C₂₀H₈Cl₄N₂ (No. 14), P = 1 GPa by r2SCAN+D3(BJ) → volume per atom 11 A^3/atom [measured: C20H8Cl4N2 (P21/c) at ambient pressure: volume 11.88 Å³/atom (150 K, diffraction)]
Ni₂AgCu₆Sn₃ intermetallic (No. 44), P = 20 GPa by DFT (r2SCAN) → unit cell dimension a 3.746 Å, b lattice parameter 3.749 Å, cell length c 21.67 Å, D_calc 10.51 g/cm^3, mean nearest-neighbor separation 2.574 Å
Ag₂CdSiS₃Te (No. 8), (001) in-plane biaxial strain of +2.4% by hybrid DFT (HSE06) → theoretical direct band gap 1.641 eV, m_h* (harmonic average over directions) 0.800 m_0, energy relative to the unstrained structure 4.652 meV atom⁻¹, average of the two in-plane principal stresses (tension taken as positive) 1.293 GPa
MgV₂O₄ (magnesium vanadium oxide) (No. 63), ↑↓↑↓ spin stacking of (010) planes by DFT (r2SCAN) → volume per atom 9 A^3/atom [measured: MgV2O4 (Fd-3m): volume 10.66 Å³/atom (diffraction)]
Ca₅MgTe₅S (No. 8) by hybrid DFT (HSE06) → theoretical energy band gap 2.4 eV
UFe₃B₂ (uranium iron boride) (No. 191), (0001) in-plane biaxial strain of +4.5% by DFT-PBEsol (remark: without LO-TO splitting) → highest phonon wavenumber at q = 0 (without LO–TO splitting) 665 1/cm
Ge5Te6 (R-3m), +2% biaxial strain in the (0001) plane by TASK → DOS near E_F (about ±0.4 eV) 0.416 states/eV per atom
LiAg₄ intermetallic (No. 71) by optB86b-vdW (remark: doubtful: it includes the strain energy of another functional's geometry) → formation energy per atom -0.1 eV atom⁻¹
Bi₄Te₂S (No. 166) by PET-OMat-S+D3(BJ) (machine-learned potential) → lowest zone-center optical phonon frequency (negative if imaginary) 32.51 1/cm
Sr₃Cu₂Zn₂As₄ (strontium copper zinc arsenide) (No. 164), (0001) in-plane biaxial strain of +1.2% by SevenNet-l3i5 (machine-learned potential) → volume per atom 23 A^3/atom
PF3 (Ama2), -0.75% biaxial strain in the (100) plane by HSE06+D3 → theoretical direct band gap 7.507 eV, m_h* (harmonic average over directions) 4.793 m_0, energy relative to the unstrained structure 0.492 meV atom⁻¹, average of the two in-plane principal stresses (tension taken as positive) -0.120 GPa
rutile TaO2 (P42/mnm), -3.6% biaxial strain in the (110) plane by optB88-vdW → theoretical energy band gap 0.0 eV [measured: TaO2 (P42/mnm): band gap 0.3 eV (film, spectroscopic ellipsometry)]